Calculated properties

Gd2VAsO8 (Pmma, #51) ((2,2) superlattice) was studied in DFT-HSE06 (remark: doubtful), where its CBM effective mass equals 2.61 m_e. Within MACE-MPA-0 (machine-learned potential), TiVB2 (Pmc21, #26) ((1,1) superlattice) is found to have a Voigt–Reuss–Hill shear modulus of 177.7 GPa, an aggregate Young's modulus Y (VRH) of 428.7 GPa, an ω_max(Γ) of the simulation cell of 654.5 cm^-1, a Voigt-Reuss-Hill Poisson ratio ν_VRH of 0.206, a polycrystalline longitudinal elastic wave velocity vl of 9.677 km s⁻¹ and a polycrystalline transverse sound velocity of 5.890 km s⁻¹. CaSnO3 (Cmcm) was studied in DFT-PBEsol, where its CBM effective mass equals 0.32 m_e. orthorhombic KNbO3 was studied in LMBJ (remark: doubtful), where its harmonic average of the effective mass of holes over crystal directions equals 1.944 m_e. Within DFT-PBEsol, Cu3Ni3C2 (R32, #155) ((1,1) superlattice) (remark: doubtful: the average over energy may be far from the value at the Fermi level itself, and can even change the other way) is found to have an electronic density of states near the Fermi level (within about 0.4 eV) of 0.360 states/eV per atom. Ti6SnPb (P-3, #147) ((3,3) superlattice) was studied in rMS-RPBEl (remark: doubtful: it includes the strain energy of another functional's geometry), where its E_f equals -0.2 eV/atom. Within DFT (LDA), Co3Ni (C2/m) is found to have a net spin moment of 1.3 μB per atom. Cr5Ge (Cmmm) was studied in DFT-HSE06, where its theoretical Eg equals 0.0 eV. Ca4LaLuGe2N2 (P4/mmm) (1 + 1 superlattice) was studied in DFT-HSE06, where its theoretical Eg equals 0.0 eV. MAX-phase Ti2GaC was studied in SevenNet-0 (machine-learned potential), where its average volume per atom equals 14 Å3/atom. CdZn2SeTe2 (C222, #21) was studied in DFT-PBEsol, where its elastic-constant Debye temperature TD equals 220.1 K. MoWAg2CuAl3 (P4mm, #99) ((1,1) superlattice) was studied in PET-MAD-S 1.6 (machine-learned potential), where its compression modulus equals 152 GPa. Within r2SCAN+SOC, MoPd2 (I4/mmm, #139) is found to have an electronic density of states near the Fermi level (within about 0.4 eV) of 0.715 states/eV per atom. Within DFT-HSE06, Zn2PN3 (Cmc21, #36) is found to have an a-axis length of 9.361 Å, a b of 5.464 Å, a lattice parameter c of 4.921 Å, a ρ_calc of 5.377 g/cm^3, a mean NN distance of 1.755 Å and a mean bond length at the Zn site for 4-fold coordination of 2.045 Å. In the lab, Zn2PN3 (Cmc21) shows a = 9.378, b = 5.477, c = 4.924 Å (powder X-ray diffraction, on the paper's own axes). K2BrCl (P4/mmm, #123) ((1,1) superlattice) was studied in SCAN+rVV10, where its average volume per atom equals 33 Å3/atom. FeCoZnSi (P4/mmm, #123) ((1,1) superlattice) was studied in DFT-PBEsol, where its ρ_calc equals 7.995 g/cm^3, its mean NN distance equals 2.376 Å, its a-axis length equals 3.874 Å, its lattice parameter c equals 5.766 Å, its mean bond length at the Fe site for 13-fold coordination equals 2.533 Å and its mean bond length at the Co site for 13-fold coordination equals 2.531 Å.